Simulation summary

compound; symmetry; system; experimental value; method; remark; atomic volume [Å³/atom]
Ge3C; P3m1, #156; -1.6% (0001) biaxial strain; -; r²SCAN; -; 16.8
HgZn7SeTe7; Pm, #6; under uniaxial strain of -2% in the [001] direction; -; Stillinger-Weber (force field); -; 28.0
WMoSe4; P-6m2, #187; +1.5% (0001) biaxial strain; -; PBE+D3(BJ); -; 20.3
Zn2SeTe; P3m1, #156; under uniaxial strain of +3% in the [0001] direction; -; Stillinger-Weber (force field); -; 26.0
SnSi2C3; P3m1, #156; -2% (0001) biaxial strain; -; revTPSS; -; 12.1
Na2AuNbO4; P-6m2, #187; -; -; GGA-PBE; -; 15.5
SmPd2Ga2; I4/mmm, #139; -; volume = 18.52 Å³/atom (298 K, diffraction); GGA-PBE; -; 19.6
GaAlInP3; P3m1, #156; ordered, space group P3m1, 33% unlike pairs; -; r²SCAN; -; 22.1
MgCd3S2Te2; P3m1; -; -; GGA-PBE; -; 30.1
MnS; Fm-3m; -; volume = 17.82 Å³/atom (diffraction); GGA-PBE; not the ground state; 17.5
BaMnSb2; I4/mmm, #139; under 0.5 GPa pressure; BaMnSb2 (I4/mmm) at ambient pressure: volume = 31.22 Å³/atom (diffraction); GGA-PBE; -; 30.1
La3Al2GaO9; P-3m1, #164; -; -; GGA-PBE; -; 11.4
WNb3; P4/mmm, #123; -; -; GGA-PBEsol; -; 16.9
Zr2SSe2Te; Cm, #8; -; -; vdW-DF-C09; -; 25.2
In2B3N3Sb2; Cm, #8; under 5 GPa pressure; -; PET-OMAD-S (machine-learned potential); -; 14.0
AgInCr2O8; I-4; +0.8% biaxial strain in the (001) plane; -; PET-OMAD-S (machine-learned potential); -; 11.3
A15 niobium-germanium; -; -; volume = 17.25 Å³/atom (diffraction); GGA-PBE; -; 17.2
iron(II) selenate (FeSeO4); Cmcm, #63; -; -; PET-OMat-S (machine-learned potential); "not the ground state; doubtful: it relaxed to a cell whose proportions differ from the given one's by over 8%"; 12.0
Ba2FeI6; Fm-3m, #225; -; -; GGA-PBE; -; 37.8
AgCuAl2S4; I-4, #82; -; -; GGA-PBE; -; 20.1
Sr2ZrTiO6; Amm2, #38; relaxed from orthorhombic Amm2; -; GGA-PBEsol; -; 13.1
Ba2NaOsO6; Fm-3m; -; volume = 14.23 Å³/atom (diffraction); SevenNet-0 (machine-learned potential); -; 14.8
VMoN2; R-3m, #166; -; -; SevenNet-0 (machine-learned potential); -; 9.5
Ni2SO; P4/mmm, #123; -; -; GGA-PBEsol; doubtful; 10.8
Mg3ZnO4; Cmmm, #65; -; -; LDA; -; 9.2
GaAlO3; R3c, #161; under uniaxial strain of -3% in the [0001] direction; -; GGA-PBE; -; 9.2
Ni4AgCuSn2; P4/mmm; -1% biaxial strain in the (100) plane; -; GGA-PBE; -; 14.0
HfNb3O8; Immm, #71; -; -; MACE-MPA-0 (machine-learned potential); -; 12.4
Nb3Ga; Pm-3m, #221; -; Nb3Ga (Pm-3n): volume = 17.21 Å³/atom (diffraction); r²SCAN; -; 17.1
silver chloride (AgCl); F-43m, #216; under uniaxial strain of +3% in the [110] direction; unstrained AgCl (Fm-3m): volume = 21.33 Å³/atom (diffraction); RPBE; -; 30.1
GeSiO4; P2_1/c, #14; under uniaxial strain of -1% in the [001] direction; -; PET-OMAD-S+D3(BJ) (machine-learned potential); -; 8.5
titanium aluminum carbide 312 MAX phase; -; -0.75% (0001) biaxial strain; -; PET-OMat-S (machine-learned potential); -; 12.6